Computed values

1. L12 Fe3Pt (No. 221), -1.2% biaxial strain in the (110) plane: HSE volume 13.8 Å³/atom; vs observed: unstrained Fe3Pt (Pm-3m): volume = 12.97 Å³/atom (diffraction)
2. SrAgGa3 (No. 107): GGA-PBEsol formation energy per atom -0.41 eV/atom
3. HfTiMoPt (No. 139): r²SCAN formation energy per atom -0.64 eV/atom
4. Ca2SnF8 (C2/m), on the lattice of Sr2SnF8: RS-DDH theoretical band gap 10.01 eV
5. magnesium sesquicarbide (No. 12), +1.5% biaxial strain in the (100) plane: r2SCAN+rVV10 volume 10.9 Å³/atom
6. ordered Ga2.5Al0.5As2N (No. 156): LDA density of states within about 0.4 eV of the Fermi energy 0.094 states/eV per atom
7. MnWV4 (No. 119): HSE density of states within about 0.4 eV of the Fermi energy 0.557 states/eV per atom, electron spin polarization in an energy window around EF 53.86 %, maximum site-projected spin moment 4.081 μ_B
8. disilver trioxide (No. 43): GGA-PBEsol min. optical phonon freq. at Γ (imag. as negative) 104.8 cm^-1
9. NaRhSe2 (No. 166): r²SCAN theoretical density 5.789 g/cc, average nearest-neighbor distance 2.635 Å, a 3.778 Å, lattice parameter c 19.76 Å, mean distance d_avg of the 3 nearest atoms from the Se site 2.520 Å
10. MoRh (P2/m): GGA-PBEsol volume 14.2 Å³/atom
11. AlGa3As2Sb2 (C2): HSE theoretical band gap 1.26 eV
12. titanite-type CaSi2O5: r²SCAN average nearest-neighbor distance around Si (CN = 4) 1.700 Å
13. beryllium sulphate (No. 82), at 3 GPa: PBE0@PBE theoretical lowest direct bandgap 10.47 eV
14. Ba2CuAgCd2S5 (No. 8): HSE theoretical density 5.209 g/cc, average nearest-neighbor distance 2.595 Å, a 14.56 Å, b-axis length 4.182 Å, lattice parameter c 9.596 Å, cell angle beta (conventional cell) 114.9 degrees
15. In4N3As (Pmm2): HSE min. optical phonon freq. at Γ (imag. as negative) 64.87 cm^-1
16. K2NiF4-type C2S (No. 139), +0.8% uniaxial strain along [110]: MACE-MPA-0+D3(BJ) (machine-learned potential) volume 10.7 Å³/atom; vs observed: unstrained Ca2SiO4 (P21/c): volume = 12.37 Å³/atom (diffraction)